Simulation summary

Task: estimate the WC result for paraelectric lithium niobate.
Answer: formation energy -2.75 eV/atom
In the lab, LiNbO3 (R3c) shows a formation enthalpy of -1338 kJ/mol.

Q: What does PET-OMat-S (machine-learned potential) give for tetragonal PbCd2Sn2S5 in I4/mmm?
A: The formation energy is -0.46 eV/atom.

Q: What does GGA-PBEsol give for rhombohedral ordered Hg0.8Zn0.2Se in R3m?
A: The formation energy is -0.27 eV/atom.

Task: estimate the PET-OMat-S (machine-learned potential) result for orthorhombic ZrTi2N3 in Immm.
Answer: formation energy -1.75 eV/atom

Task: estimate the r²SCAN result for tetragonal cesium bifluoride in I4/mcm (remark: doubtful: it includes the strain energy of another functional's geometry).
Answer: formation energy -2.39 eV/atom
Measurements on CsHF2 (I4/mcm) find a formation enthalpy of -923.9 kJ/mol (298.15 K, evaluated thermochemical table).

Task: estimate the MACE-MPA-0 (machine-learned potential) result for orthorhombic BaSrOI2 in Ima2.
Answer: formation energy -2.32 eV/atom

Q: What does r2SCAN+rVV10 give for orthorhombic Y3Ag2AuMg3 in Amm2 (remark: doubtful: it includes the strain energy of another functional's geometry)?
A: The formation energy is -0.23 eV/atom.

Q: What does vdW-DF2 give for CdHfO3 in R3c?
A: The formation energy is -2.87 eV/atom.

Task: estimate the PBE+D3(BJ) result for a 2D sheet of monoclinic In2GaSe2S in Cm (1 layer).
Answer: formation energy -0.46 eV/atom

Q: What does PET-MAD-S 1.6 (machine-learned potential) give for zinc-blende cadmium selenide in F-43m?
A: The formation energy is -0.76 eV/atom.
In experiments on CdSe (P63mc), the formation enthalpy is -144.4 kJ/mol, or -0.7483 eV/atom (298 K, third-law analysis of optical vapour pressures and published emf data).

Q: What does GGA-PBEsol give for M'-type dysprosium tantalate (remark: not the ground state; doubtful: the cells may be in different spin or electronic states, so their differences needn't come from the stated change)?
A: The formation energy is -3.26 eV/atom.

Q: What does PET-OMAD-S (machine-learned potential) give for GeSi3 in Pmn21?
A: The formation energy is 0.01 eV/atom.

Q: What does PBE+D3 give for zinc-blende AlAs in F-43m (remark: doubtful: it includes the strain energy of another functional's geometry)?
A: The formation energy is -0.48 eV/atom.
Measurements on AlAs (F-43m) find a formation enthalpy of -27.8 kcal/mol (298 K).

Task: estimate the MACE-MPA-0 (machine-learned potential) result for trigonal CaCdNi5Zn5 in P3m1.
Answer: formation energy -0.13 eV/atom

Q: What does GGA-PBEsol give for CaAsP2 in C2/m?
A: The formation energy is -0.61 eV/atom.

Q: What does GGA-PBE give for monoclinic Sc5AlN6 in C2/m?
A: The formation energy is -1.73 eV/atom.

Q: What does GGA-PBE give for tetragonal Ru4RhCoAl6 in P4mm (remark: doubtful: it includes the strain energy of another functional's geometry)?
A: The formation energy is -0.71 eV/atom.

Task: estimate the GGA-PBEsol result for trigonal Y3Ti5CdSi6 in P31m.
Answer: formation energy -0.40 eV/atom

Q: What does PBE+D3(BJ) give for trigonal Cu6Te2SSe3 in P3m1?
A: The formation energy is -0.05 eV/atom.

Q: What does SevenNet-0 (machine-learned potential) give for trigonal In6SbAs2P3 in P31m?
A: The formation energy is -0.18 eV/atom.

Task: estimate the PET-OMat-S (machine-learned potential) result for tetragonal Ni3Cu in I4/mmm.
Answer: formation energy 0.03 eV/atom

Task: estimate the GGA-PBE result for tetragonal ordered Hf0.25Zr0.75SiS in I4mm.
Answer: formation energy -1.20 eV/atom

Task: estimate the GGA-PBE result for SnPb3Ge4 in I-42m (remark: doubtful: it includes the strain energy of another functional's geometry).
Answer: formation energy 0.19 eV/atom

Task: estimate the MACE-MPA-0+D3(BJ) (machine-learned potential) result for monoclinic ordered GaSe0.75S0.25 in Cm.
Answer: formation energy -0.63 eV/atom

Q: What does DFT-LDA give for monoclinic ordered Sn1.5Si1.5N4 in Pm?
A: The formation energy is -0.71 eV/atom.

Task: estimate the MACE-MPA-0+D3(BJ) (machine-learned potential) result for orthorhombic ordered Ge0.5Sn0.5O2 in Pmn21.
Answer: formation energy -1.87 eV/atom

Q: What does GGA-PBE give for hexagonal TiCoGe in P-62m?
A: The formation energy is -0.59 eV/atom.

Task: estimate the RPBE+D3 result for a 2D sheet of orthorhombic MgSn3O4 in Amm2 (1 layer) (remark: doubtful: it includes the strain energy of another functional's geometry).
Answer: formation energy -1.41 eV/atom

Q: What does PET-OMAD-S+D3(BJ) (machine-learned potential) give for wurtzite zinc telluride?
A: The formation energy is -0.31 eV/atom.
Experimentally, ZnTe (F-43m) has a formation enthalpy of -28.1 kcal/mol (298 K).

Task: estimate the r²SCAN result for monoclinic ordered Ge0.25Si0.75O2 in P2/m.
Answer: formation energy -2.59 eV/atom

Q: What does LAK give for monoclinic ordered Mg0.25Cd0.75Se0.5Te0.125S0.375 in Cm (remark: doubtful: it includes the strain energy of another functional's geometry)?
A: The formation energy is -0.96 eV/atom.

Q: What does vdW-DF-cx give for monoclinic TiBr3Cl in P2?
A: The formation energy is -1.68 eV/atom.